We ran GGA-PBEsol on orthorhombic triiron boride (Fe3B) (Pnma) (+0.5% uniaxial strain along [001]) and found that its density of states within about 0.4 eV of the Fermi level is 1.014 states/eV per atom, its spin polarisation near the Fermi level is 9.99 %, its largest spin moment on one atom is 2.071 μB, its energy relative to the unstrained cell is 0.213 meV/atom and its uniaxial stress, positive in tension is 1.404 GPa.

When monoclinic ZrMo2SnS8 (P2/m) (at 4 GPa) is calculated with vdW-DF-cx, the density of states within about 0.4 eV of the Fermi level is 0.339 states/eV per atom.

We ran GGA-PBEsol on Au9CuAg2 (Cmmm) (at 8 GPa) and found that its density of states within about 0.4 eV of the Fermi level is 0.264 states/eV per atom.

When orthorhombic YMnC2 (Cmcm) (spins parallel) is calculated with r²SCAN, the density of states within about 0.4 eV of the Fermi level is 0.239 states/eV per atom, the spin polarisation near the Fermi level is -25.03 % and the largest spin moment on one atom is 1.947 μB.

When BaPtBiO6 (P-31c) is calculated with TM (remark: doubtful: the average over energy may be far from the value at the Fermi level itself, and can even change the other way), the density of states within about 0.4 eV of the Fermi level is 0.640 states/eV per atom.

When FeNi3 (Cu3Au type, Pm-3m) is measured, the ordered moment is 2.99 μB (for Fe, ordered state). When tetragonal FeNi3 (P4/mmm) is calculated with PBEsol+SOC (remark: not the ground state), the density of states within about 0.4 eV of the Fermi level is 1.331 states/eV per atom, the largest spin moment on one atom is 2.847 μB and the largest orbital moment on one atom, in size is 0.062 μB.

When tetragonal Ta2RuCo (P4/mmm) (at 8 GPa) is calculated with GGA-PBEsol, the density of states within about 0.4 eV of the Fermi level is 0.925 states/eV per atom and the largest spin moment on one atom is 1.078 μB.

We ran GGA-PBEsol on orthorhombic Sn3V3C4Ge2 (Pmm2) and found that its density of states within about 0.4 eV of the Fermi level is 0.658 states/eV per atom.

We ran r²SCAN+rVV10 on Co4IrNiAl6 (P4mm) (remark: doubtful) and found that its density of states within about 0.4 eV of the Fermi level is 0.315 states/eV per atom, its spin polarisation near the Fermi level is 22.89 % and its largest spin moment on one atom is 0.754 μB.

We ran r²SCAN on δ-MoN (P63mc) and found that its density of states within about 0.4 eV of the Fermi level is 0.363 states/eV per atom.

When tetragonal Bi8O8Te3S (P4/mmm) is calculated with GGA-PBEsol, the density of states within about 0.4 eV of the Fermi level is 0.043 states/eV per atom.

When tetragonal WTiO4 (I4_1md) (+0.8% biaxial strain in the (001) plane) is calculated with MVS (remark: doubtful: the average over energy may be far from the value at the Fermi level itself, and can even change the other way), the density of states within about 0.4 eV of the Fermi level is 0.502 states/eV per atom.

We ran r²SCAN on orthorhombic FeCo2Ir2ZnGa2 (Fmm2) and found that its density of states within about 0.4 eV of the Fermi level is 0.412 states/eV per atom, its spin polarisation near the Fermi level is -24.04 %, its largest spin moment on one atom is 3.137 μB and its energy relative to the P4mm order is 0.269 meV/atom.

We ran HSE on TaGe (Cmmm) and found that its density of states within about 0.4 eV of the Fermi level is 0.638 states/eV per atom.

We ran DFT-LDA on CoNiAgAl3 (I4/mmm) (I4/mmm order with 100% unlike pairs) and found that its density of states within about 0.4 eV of the Fermi level is 0.504 states/eV per atom.

We ran DFT-LDA on monoclinic neptunium disilicide (NpSi2) (C2/c) (+3.6% uniaxial strain along [010], other dimensions held) and found that its density of states within about 0.4 eV of the Fermi level is 2.002 states/eV per atom and its largest spin moment on one atom is 3.327 μB.

When orthorhombic Ti2Ag (Cmmm) is calculated with optB86b-vdW, the density of states within about 0.4 eV of the Fermi level is 1.533 states/eV per atom, the spin polarisation near the Fermi level is 4.08 % and the largest spin moment on one atom is 0.384 μB.

When PtCoAl (Pnma) is calculated with r²SCAN, the density of states within about 0.4 eV of the Fermi level is 0.496 states/eV per atom, the spin polarisation near the Fermi level is -49.10 % and the largest spin moment on one atom is 1.798 μB.

When monoclinic Sc6Zn6SnSi2 (C2/m) is calculated with mBEEF, the density of states within about 0.4 eV of the Fermi level is 0.651 states/eV per atom.

We ran r²SCAN on Nb8Mo6FeNi (Fmmm) (at 6 GPa) and found that its density of states within about 0.4 eV of the Fermi level is 0.724 states/eV per atom.

When YWO4 (I41/a) (at 3 GPa) is calculated with GGA-PBEsol, the density of states within about 0.4 eV of the Fermi level is 0.616 states/eV per atom.

When monoclinic Ca4PtAg (C2/c) (+2.4% biaxial strain in the (001) plane, other dimensions held) is calculated with vdW-DF, the density of states within about 0.4 eV of the Fermi level is 0.645 states/eV per atom.

When K2ZrTaN6 (I4/mmm) is calculated with HSE, the density of states within about 0.4 eV of the Fermi level is 0.823 states/eV per atom.

We ran BEEF-vdW on monoclinic WTiSSe3 (C2/m) (at 2 GPa) and found that its density of states within about 0.4 eV of the Fermi level is 0.573 states/eV per atom.

We ran r²SCAN on tetragonal MoWSi4 (P4/nmm) (+1% biaxial strain in the (001) plane) and found that its density of states within about 0.4 eV of the Fermi level is 0.091 states/eV per atom, its energy relative to the unstrained cell is 4.182 meV/atom and its mean in-plane stress, positive in tension is 5.009 GPa.

As measured, La2NiO4 (Cmce) at ambient pressure has an ordered moment of 1.7 μB (for Ni, roughly, by neutron diffraction). We ran GGA-PBEsol on orthorhombic La2NiO4 (Cmce) (at 2.5 GPa) and found that its density of states within about 0.4 eV of the Fermi level is 0.263 states/eV per atom, its spin polarisation near the Fermi level is -40.92 % and its largest spin moment on one atom is 0.417 μB.

When orthorhombic Mn2Pd4SiGe (Amm2) (spins alternating (100) planes) is calculated with MS-B86bl, the density of states within about 0.4 eV of the Fermi level is 0.342 states/eV per atom and the largest spin moment on one atom is 4.030 μB.

In experiments on unstrained HfFe6Ge6 (P6/mmm), the ordered moment is 1.9 μB (for Fe, powder neutron diffraction at low temperature). We ran WC on HfFe6Ge6 (P6/mmm) (-2.4% biaxial strain in the (10-10) plane) and found that its density of states within about 0.4 eV of the Fermi level is 0.922 states/eV per atom, its spin polarisation near the Fermi level is -43.85 % and its largest spin moment on one atom is 1.277 μB.

We ran optB88-vdW on Ba2CoB2O6 (R-3m) (+1.2% biaxial strain in the (0001) plane) (remark: doubtful: the average over energy may be far from the value at the Fermi level itself, and can even change the other way) and found that its density of states within about 0.4 eV of the Fermi level is 0.336 states/eV per atom.

We ran HSE on Y3Sc3AsTe5 (Cm) and found that its density of states within about 0.4 eV of the Fermi level is 0.390 states/eV per atom.

We ran r²SCAN-L on trigonal Y3P2Bi (P-3m1) (on the lattice of Y3As2Bi) and found that its density of states within about 0.4 eV of the Fermi level is 0.210 states/eV per atom.

We ran GGA-PBEsol on trigonal NbVS2Se2 (P-3m1) (spins alternating (0001) planes) and found that its density of states within about 0.4 eV of the Fermi level is 0.598 states/eV per atom and its largest spin moment on one atom is 1.036 μB.